Computed values

Compound & Space group & System & Method & Mean atomic volume [Å³/atom] & lab value \\
\hline
tetragonal CoZr$_{2}$ & I4/mmm & - & N12 & 17.8 & CoZr2 (I4/mcm): volume = 18.62 Å³/atom (diffraction) \\
trigonal TiP$_{2}$O$_{6}$F$_{2}$ & P-3m1 & +0.75% isotropic strain within the (0001) plane & rVV10 & 13.0 & - \\
monoclinic Hg$_{3}$As$_{2}$I$_{2}$ & C2/m & - & r²SCAN+D3(BJ) & 31.2 & - \\
monoclinic ScMgTlI$_{2}$Br$_{4}$ & C2 & - & r²SCAN & 35.6 & - \\